First-principles data

According to HSE, CaBi2O6 (space group #162) (remark: doubtful: two programs disagree under PBEsol) has a calculated E_g of 2.76 eV. At the HSE level, ordered Cd0.5Zn0.5Se (space group #38) (remark: doubtful) shows a calculated smallest valence-to-conduction band gap at the same k-point of 1.054 eV. Measurements on Cd0.5Zn0.5Se (alloy, F-43m) find a band gap of 2.1 eV (experimental value quoted from Adachi's 2009 compilation). According to SevenNet-0 (machine-learned potential), Cu3AgAl4O8 (space group R-3m) has a bulk elastic modulus of 163 GPa. At the r²SCAN+D3(BJ)-ATM level, thiourea (CH4N2S) phase VI (at 3 GPa) shows a volume of 9.1 Å3/atom. At the r²SCAN level, Zr2ScFe2Cu (space group #107) (+1.2% biaxial strain in the (110) plane) shows an ε_⊥ (normal to the (110) plane) of -0.783 %. According to PET-OMat-S (machine-learned potential), MgPb3Hg2Te6 (space group #5) has a heat of formation of -0.29 eV per atom. At the GGA-PBEsol level, Re3Fe2Ni2 (space group #44) (at 15 GPa) shows a volume of 11.7 Å3/atom. According to PBEsol+DMFT, Ti2AlN (space group P63/mmc) has a largest persistent d-electron local moment in the paramagnet of 0.055 Bohr magnetons, a maximum instantaneous local moment of a d shell of 1.552 Bohr magnetons and a quasiparticle mass renormalization of 1.168.